Al1 Bi2 Fe1 O6 (No. 148) ((0001) plane strained biaxially by +1%) was studied in LDA+U, where its net magnetic moment equals 0.5 μB per atom. cubic strontium zirconium trioxide was studied in r2SCAN0, where its theoretical smallest direct gap equals 6.452 eV. alpha-disodium molybdate ((001) in-plane biaxial strain of +2%, no out-of-plane cell relaxation) was studied in SCAN, where its theoretical band gap equals 4.8 eV. As measured, unstrained Na2MoO4 (Fd-3m) has an optical gap of 4.57 eV (absorption edge from [F(R)hv]^2 plot, UV-Vis diffuse reflectance). As2 In4 N1 P1 (No. 8) (Cm-ordered, unlike-pair fraction 46%) was studied in r2SCAN, where its lattice constant a equals 13.59 Å, its lattice constant b equals 4.082 Å, its lattice constant c equals 7.076 Å, its density equals 5.627 g/cm³ and its mean distance to the nearest neighbour equals 2.391 Å. Within PBE, NbMnCoTl (F-43m) (remark: not the ground state) is found to have a density of states at the Fermi level of 1.387 states/eV per atom, a mean Fermi velocity of 1.846 10⁵ m/s, a spin polarisation near the Fermi level of -49.15 % and a largest spin moment on one atom of 3.017 μB. A two-dimensional crystal of S2 Se2 V1 W1 was studied in r2SCAN (remark: doubtful), where its work function equals 4.8 eV. Fe1 O5 Re1 (No. 85) was studied in PBE+U, where its volume equals 14 Å³ per atom. Pb2NI (R-3m) was studied in BLYP, where its theoretical band gap equals 0.0 eV. Pt3 S6 Se2 Ti1 (No. 156) was studied in PBE+D3(BJ), where its volume equals 18 Å³ per atom. C1 F1 K1 O3 Sr1 (No. 187) (+1.5% uniaxial deformation along [0001]) was studied in PBEsol, where its theoretical band gap equals 4.1 eV. In the lab, unstrained C1 F1 K1 O3 Sr1 (P-6m2) shows an optical gap of 6.36 eV (single crystal, UV transmission cut-off wavelength). CaIrSi3 (I4mm) was studied in LAK (remark: doubtful: it includes the strain energy of another functional's geometry), where its formation energy equals -0.6 eV per atom. Al1 O2 Se2 V1 (No. 187) (P = 6 GPa) was studied in PBE+D3(BJ), where its lattice constant a equals 2.732 Å, its lattice constant c equals 12.49 Å, its density equals 5.508 g/cm³, its mean distance to the nearest neighbour equals 2.340 Å, its shortest distance from Al to its first shell of neighbours equals 2.732 Å and its longest distance from Al to its first shell of neighbours equals 2.967 Å.